DFT results

Formula	Space group	System	Functional	Result	observed
ordered HfIn0.5Ga0.5	P4/mmm, No. 123	-	r2SCAN-L	density of states within about 0.2 eV of the Fermi energy 0.648 states/eV per atom	-
CuAgSn	P4/nmm, No. 129	at the lattice parameters of CuInSn	HSE	density of states within about 0.2 eV of the Fermi energy 0.345 states/eV per atom	-
AgAuCuSbSe4	P222, No. 16	at the lattice parameters of AgAuCuSbTe4	r²SCAN	density of states within about 0.2 eV of the Fermi energy 0.764 states/eV per atom	-
Pt8Cu	I4/mmm	-	r²SCAN	density of states within about 0.2 eV of the Fermi energy 1.137 states/eV per atom	-
SnSi2	Imma, No. 74	-	optB86b-vdW	density of states within about 0.2 eV of the Fermi energy 0.110 states/eV per atom	-
ordered Ge0.625Sn0.375	R3m, No. 160	-	TPSS	density of states within about 0.2 eV of the Fermi energy 0.068 states/eV per atom	-
Ta3Ru	Pm-3n, No. 223	-	DFT-LDA	density of states within about 0.2 eV of the Fermi energy 0.629 states/eV per atom	-
PbGe3	R-3m, No. 166	-	HSEsol	density of states within about 0.2 eV of the Fermi energy 0.064 states/eV per atom	-
Y5RuAl4	P4/mmm, No. 123	-	r²SCAN	density of states within about 0.2 eV of the Fermi energy 0.323 states/eV per atom	-
MoPd2	Immm, No. 71	-	DFT-LDA	density of states within about 0.2 eV of the Fermi energy 0.666 states/eV per atom; average Fermi velocity 4.688 10⁵ m/s	-
Ga3AsSb2	P-3m1, No. 164	-	GGA-PBEsol	density of states within about 0.2 eV of the Fermi energy 0.427 states/eV per atom	-
Cu4As	I4/m, No. 87	uniaxially strained by -2.4% along [110]	HSE	density of states within about 0.2 eV of the Fermi energy 0.236 states/eV per atom; strain-induced change in total energy 1.412 meV/atom; uniaxial stress σ (positive in tension) -0.831 GPa	-
MoP	P-6m2, No. 187	[11-20]–[0001] shear strain: +3.6%	GW (G0W0 from PBEsol)	density of states within about 0.2 eV of the Fermi energy 0.404 states/eV per atom; average Fermi velocity 6.249 10⁵ m/s	-
CoPt3	C2/m, No. 12	-	GGA-PBEsol	density of states within about 0.2 eV of the Fermi energy 1.137 states/eV per atom; average Fermi velocity 3.404 10⁵ m/s; spin polarisation in the vicinity of the Fermi level -29.61 %; isotropic shear modulus μ (Hill approximation) 106.2 GPa; Hill Young's modulus EH 281.4 GPa; maximum local spin moment 2.019 Bohr magnetons	CoPt3 (Pm-3m): ordered moment 1.64 μB (for Co, polarized neutron diffraction)
Zn2Si	P-3m1, No. 164	at the lattice parameters of Zn2Ga	DFT-LDA	density of states within about 0.2 eV of the Fermi energy 0.317 states/eV per atom; average Fermi velocity 11.82 10⁵ m/s	-
CoPt2Al4	R-3m	-	DFT-LDA	density of states within about 0.2 eV of the Fermi energy 0.192 states/eV per atom	-
WRh4	I4/mmm, No. 139	-	LDA (VWN)	density of states within about 0.2 eV of the Fermi energy 1.054 states/eV per atom	-
Cu6InSn	P-6m2, No. 187	at the lattice parameters of Ni6InSn	HSE	density of states within about 0.2 eV of the Fermi energy 0.213 states/eV per atom	-
PtRh3	Cmmm, No. 65	-	r2SCAN+D3(BJ)-ATM+SOC	density of states within about 0.2 eV of the Fermi energy 1.382 states/eV per atom; average Fermi velocity 4.137 10⁵ m/s	-
A15 Nb3Sn	Pm-3n	-	GGA-PBEsol	density of states within about 0.2 eV of the Fermi energy 1.464 states/eV per atom	-
AgCdSbO4	I-4, No. 82	at the lattice parameters of AgZnSbO4	GGA-PBEsol	density of states within about 0.2 eV of the Fermi energy 0.341 states/eV per atom	-
NbNi2Mg	P4/mmm	-	vdW-DF-cx	density of states within about 0.2 eV of the Fermi energy 0.787 states/eV per atom; average Fermi velocity 3.065 10⁵ m/s	-
CaIrRuSi2	I-4m2, No. 119	-	DFT-LDA	density of states within about 0.2 eV of the Fermi energy 0.487 states/eV per atom	-
A15 Cr3Ge	-	-3% (001) biaxial strain	SG4	density of states within about 0.2 eV of the Fermi energy 0.718 states/eV per atom; strain-induced change in total energy 39.04 meV/atom; average in-plane stress (σxx + σyy)/2 (tensile > 0) -18.55 GPa	-
Nb2V3Al	R-3m, No. 166	-	HSE	density of states within about 0.2 eV of the Fermi energy 0.778 states/eV per atom	-
IrAl3	P2/c, No. 13	-	DFT-LDA	density of states within about 0.2 eV of the Fermi energy 0.290 states/eV per atom	-
HfNbV2C4	Cmmm	-	TM	density of states within about 0.2 eV of the Fermi energy 0.505 states/eV per atom	-
SrNiCu2	R-3m, No. 166	-	HSE	density of states within about 0.2 eV of the Fermi energy 0.345 states/eV per atom; average Fermi velocity 6.731 10⁵ m/s	-
NbCu	P4/mmm	on the lattice of NbPt	HSE	density of states within about 0.2 eV of the Fermi energy 0.816 states/eV per atom; average Fermi velocity 5.273 10⁵ m/s	-
VTa2W3	P4/mmm, No. 123	at the lattice parameters of TiTa2W3	optB88-vdW	density of states within about 0.2 eV of the Fermi energy 0.834 states/eV per atom	-
TiNi2	Fd-3m	-	OFR2	density of states within about 0.2 eV of the Fermi energy 1.259 states/eV per atom	-
Pt3Au2	P-3m1, No. 164	+1% (11-20) biaxial strain	GGA-PBEsol	density of states within about 0.2 eV of the Fermi energy 0.957 states/eV per atom; strain-induced change in total energy 3.096 meV/atom; average in-plane stress (σxx + σyy)/2 (tensile > 0) 3.196 GPa	-